Computed values

- cubic MoPdNi$_4$ (F$\bar{4}$3m, cubic): AM05 density of states within about 0.2 eV of the Fermi level 0.918 states/eV per atom
- CsKWO2F4 (Cm), +1.5% biaxial strain in the (001) plane: r2SCAN lowest optical phonon at the zone centre (negative if imaginary) 47.47 cm⁻¹, mean electronic relative permittivity 2.403, long-wavelength refractive index (mean over directions) 1.550
- orthorhombic CsAlS$_2$ (Ama2, orthorhombic): HSE06 theoretical smallest direct gap 4.238 eV
- A15 V$_3$Au (Pm$\bar{3}$n, cubic): OFR2 volume 14.0 Å³ per atom; vs experiment: V3Au (Pm-3m): volume = 15.57 Å³/atom (diffraction)
- tetragonal HfThCl$_8$ (I$\bar{4}$m2, tetragonal), (110)-plane biaxial strain: +0.5%: r2SCAN static dielectric constant 14.8
- tetragonal GdVO$_4$ (P4/nbm, tetragonal): PBEsol lowest optical phonon at the zone centre (negative if imaginary) 102.3 cm⁻¹
- cubic BeHg$_3$Te$_4$ (P$\bar{4}$3m, cubic): AM05 theoretical band gap 0.16 eV
- trigonal ZrTi$_3$Sb$_2$P$_2$ (P3m1, trigonal): r2SCAN lattice constant a 3.695 Å, lattice constant c 12.74 Å, density 5.955 g/cm³, mean distance to the nearest neighbour 2.568 Å
- orthorhombic VMoP$_2$ (Pmm2, orthorhombic), 3/3 superlattice: HSE06 density of states within about 0.4 eV of the Fermi level 0.412 states/eV per atom
- monoclinic Li$_4$HfPtO$_6$ (C2, monoclinic): PBEsol bulk modulus 99 GPa
- tetragonal AgCuAl$_2$Te$_4$ (I$\bar{4}$, tetragonal), (100)-plane biaxial strain: +2%: HSE06 theoretical smallest direct gap 1.933 eV
- trigonal Ba$_2$SnS$_3$ (P$\bar{3}$m1, trigonal): PBEsol hole mass (harmonic mean over directions) 1.562 m_e, shear modulus (Hill average) 25.36 GPa, Young's modulus (Hill average) 65.25 GPa, elastic constant C11 81.83 GPa, elastic constant C12 29.07 GPa